Computed values

1. Ga2Al3PAs4 (No. 44): HSE03 calculated band gap 1.89 eV
2. FeRh2In (No. 123): SCAN+rVV10 calculated band gap 0.00 eV
3. COS (R3m): GW (G0W0 from r²SCAN) calculated band gap 8.88 eV
4. C18H10Cl2O2S2 (P-1), at 0.5 GPa: GW (G0W0 from HSE06) calculated band gap 3.23 eV; vs experiment: C18H10Cl2O2S2 (P-1) at ambient pressure: optical gap 2.08 eV (295 K, optical spectroscopy)
5. Lu6MoO12 (No. 148), on the lattice of Sc6MoO12: PBEsol0 calculated band gap 4.09 eV
6. MgZnSc4Se8 (No. 216), +1% biaxial strain in the (001) plane: HSE06 calculated band gap 1.46 eV
7. Na3SeO4F (No. 140): WC calculated band gap 3.63 eV
8. fluorine (No. 69), at 2 GPa: PBE0 calculated band gap 6.41 eV
9. Ge7Si2C (No. 160), at 3 GPa: HSE06 calculated band gap 0.00 eV
10. Hf2Zr2S5Se3 (No. 6), +1.5% shear strain between [100] and [010]: r²SCANh calculated band gap 1.27 eV
11. CrAs2Se6 (No. 146), +1.6% biaxial strain in the (0001) plane: r²SCAN+rVV10 calculated band gap 0.00 eV
12. Zn2SeTe (Cm), on the lattice of Mn2SeTe: revTPSS calculated band gap 0.50 eV; vs experiment: unstrained ZnSe0.5Te0.5 (alloy, F-43m): band gap 2.3 eV
13. BaSn (No. 166): HSE12s calculated band gap 0.00 eV
14. Mn4CoPd15 (P4/mmm): r2SCAN calculated band gap 0.00 eV
15. TeSeO4 (No. 59): PBEsol+D3(BJ) calculated band gap 2.13 eV
16. selenium disulfide (No. 205): LDA calculated band gap 0.00 eV
17. In5GaP4Sb2 (No. 25), +0.8% biaxial strain in the (010) plane: HSE06 calculated band gap 0.46 eV
18. SrLa2Te2F4 (No. 139), +2% uniaxial strain along [001]: HSE12s calculated band gap 1.32 eV
19. WRe2S2Se4 (No. 8): HSE06+D3(BJ) calculated band gap 0.71 eV
20. Pb2Zn2SeTe3 (No. 115), at 3 GPa: HSE06 (remark: doubtful: the gap is so narrow that the bands may be crossed or inverted) calculated band gap 0.12 eV
21. WAs (P63/mmc): PBEsol calculated band gap 0.00 eV
22. C2H12F6N6Ti (No. 12), at 4 GPa: HSE06+D3(BJ) calculated band gap 4.09 eV
23. V3In (No. 63), on the lattice of V3Al: optB88-vdW calculated band gap 0.00 eV; vs experiment: unstrained V3In (A15, Pm-3n): band gap 0 eV (a metal, no gap)
24. Li4HF3 (No. 221): evGW0@PBEsol calculated band gap 11.16 eV
25. PbSn4S5 (R-3m): TM calculated band gap 0.00 eV
26. Li3LaAs2 (No. 164): HSE06 calculated band gap 0.87 eV
27. CO2 (P42/mnm), at 4 GPa: sX-LDA calculated band gap 8.08 eV
28. tin ditelluride (No. 186), -3% uniaxial strain along [0001]: HSE06+D3(BJ) calculated band gap 0.00 eV
29. MgCdS2 (P3m1): GW (G0W0 from HSE06) calculated band gap 3.74 eV
30. SrPb4Se4S (No. 71): PBEsol calculated band gap 0.72 eV
31. InAlB2P4 (No. 156): HSE06 calculated band gap 0.46 eV
32. ordered GaTe0.5Se0.5 (No. 46): r2SCAN calculated band gap 0.00 eV; vs experiment: GaTe0.5Se0.5 (alloy, monoclinic, C2/m): band gap 1.8 eV (nanostructure, photoluminescence)